Simulation summary

| Formula | Space group | System | Functional | Remark | Result | measured |
|---|---|---|---|---|---|---|
| AlSb | F-43m | -1% uniaxial strain along [111] | PBE | doubtful | static dielectric constant κ 13.4 | unstrained AlSb (F-43m): static permittivity 11 (300 K) |
| BaO₆PbZr₂ | P4/mmm | - | HSE06 | - | calculated minimum direct energy gap 4.822 eV | - |
| CrNiAs | P-62m | +6.75% shear strain between [11-20] and [1-100] | CHGNet 0.3.0 (machine-learned potential) | - | strain energy Es 4.211 meV per atom; stress in shear 1.584 GPa | - |
| NbSi₆Ta₂ | C222 | - | PBE | - | E_form -0.51 eV/atom | - |
| NaCl-type SeSn | - | (001)-plane biaxial strain: -2% | PBEsol | - | atomic volume 25.3 Å³/atom | unstrained SeSn (Fm-3m): volume 27.27 Å³/atom (diffraction) |
| AlGa₆N₈Sc | C2/m | - | PET-OMat-S (machine-learned potential) | - | E_form -0.41 eV/atom | - |
| SnCdO2 | P4/nmm | - | LDA | - | E_form -1.02 eV/atom | - |
| chalcostibite CuS₂Sb | - | (001)-plane biaxial strain: +0.8% | MACE-MPA-0+D3(BJ) (machine-learned potential) | - | atomic volume 20.4 Å³/atom | unstrained CuS2Sb (Pnma): volume 20.70 Å³/atom (diffraction) |
| 3C-CSi | - | - | PBE | - | atomic volume 10.5 Å³/atom | volume 10.35 Å³/atom (diffraction) |
| GaInS₆Sc₂ | Cm | - | HSE06 | - | calculated band gap 2.41 eV | - |
| AuGaH₆Rb₂ | Fm-3m | - | PBEsol | - | average DOS within approximately ±0.2 eV of the Fermi level 0.143 states/eV per atom | - |
| AuPt | Pm-3m | - | RPBE | - | atomic volume 17.2 Å³/atom | - |
| In5AlAs6 | Immm | - | PBEsol | - | average DOS within approximately ±0.4 eV of the Fermi level 0.421 states/eV per atom | - |
| MoSe₂ | - | nanosheet | LDA | - | mean in-plane stiffness (2D Young's modulus) 118.8 N/m | - |
| Mg3CdZn2Te6 | P3m1 | - | PBE | - | lowest optical phonon frequency at Γ (imaginary shown as negative) 19.86 1/cm | - |
| MoS₂Se₂Sn | P3m1 | (0001)-plane biaxial strain: +0.8% | PBE+D3(BJ) | - | average DOS within approximately ±0.2 eV of the Fermi level 0.234 states/eV per atom; strain energy Es 1.390 meV per atom; mean in-plane stress σ∥ (positive = tensile) 1.264 GPa | - |